According to r2SCAN+rVV10, the (001) facet of GaSiO3 (P4_32_12) has a VBM depth below vacuum (semi-local functional) of 6.02 eV and a semilocal electron affinity χ = E_vac − E_C of 2.34 eV.

At the r2SCAN meta-GGA level, the (102) facet of Mg8Ga16Si7CAs32 (I-42m) shows a surface energy of 0.87 J m-2.

At the HSE06 hybrid DFT level, hexagonal CrSi2 shows a calculated lowest direct bandgap of 1.62 eV. When CrSi2 (P6222) is measured, the smallest direct gap is 0.67 eV (optical absorption).

At the r2SCAN+rVV10 level, CsAu2Bi2 (C2/m) shows a net magnetization of 0.00 μB/atom.

At the r2SCAN+rVV10 level, GaGeSe (R-3m) shows a calculated density of 5.09 g/cm3, a decomposition energy (negative if stable) of 8 meV per atom and a cohesive energy of the solid of 3.71 eV per atom.

According to r2SCAN+rVV10, GeSe3 (P2_1/m) has a net magnetization of 0.00 μB/atom.

According to r2SCAN meta-GGA, Zr2FeGe2 (C2/m) has a bulk elastic modulus of 137 GPa.

According to r2SCAN+rVV10, Sr9Sn3O2 (P-3m1) has a calculated density of 4.64 g/cm3, a decomposition energy (negative if stable) of 47 meV per atom and a cohesive energy of the solid of 3.76 eV per atom.

According to r2SCAN meta-GGA, Nb (Pm-3m) (spin polarisation off) has a volume per atom of 18.2 Å3/atom. When Nb (Im-3m) is measured, the volume is 18.56 Å³/atom (diffraction).

At the an estimate of Ce³⁺'s light (r2SCAN+U ΔSCF and a learned potential's force constants, scaled to measurement) level, KLaSiO4 (Pnma) shows an estimated photon energy of 5d → 4f emission from trivalent cerium of 2.80 eV.

At the r2SCAN meta-GGA level, the (10-12) facet of NbCoRu (P6_3/mmc) shows a vacuum work function of 4.61 eV.

According to r2SCAN meta-GGA, TmPd15In4 (P4/mmm) has a heat of formation of -0.57 eV per atom.